First-principles data

* NaCl-type strontium sulfide: OFR2 average volume per atom 26.8 A^3/atom [experiment: volume = 27.14 Å³/atom (diffraction)]